DFT results

formula	space group	system	method	remark	result	measured
CaCu3Al2Ta2O12	Pn-3	-	r2SCAN	-	maximum local moment m_max 0.66 μ_B; saturation magnetization 0.00 T; E(lowest non-FM order) − E(FM) -2 meV per magnetic atom	-
CsIr6Zn4As2	P4/mmm	-	r2SCAN	-	net magnetization 0.00 Bohr magnetons per atom	-
In3GaSe4S2	No. 141	silver interstitial defect	r2SCAN+rVV10	may include the filling of a band	interstitial silver binding energy 0.13 eV	-
Mg8Zn9Al3 intermetallic	No. 204	-	r2SCAN	-	net magnetization 0.00 Bohr magnetons per atom	-
Ba11SrLu23AgO48	No. 1	-	r2SCAN	-	net magnetization 0.00 Bohr magnetons per atom	-
CdRh2Se4 (cadmium rhodium selenide)	No. 227	-	r2SCAN+rVV10	-	calculated E_gap 0.66 eV	-
MgTe	Pnnm	-	r2SCAN	-	volume per atom 34.8 Å³/atom	MgTe (P63mc): volume = 33.00 Å³/atom (diffraction)
Ba4NiPt3Si4 (barium nickel platinum silicide)	No. 146	-	r2SCAN	-	crystal density 7.45 g/cm3; energy relative to competing phases 10 meV atom⁻¹; cohesive energy 4.98 eV/atom; DOS at the Fermi level 0.22 per eV per atom	-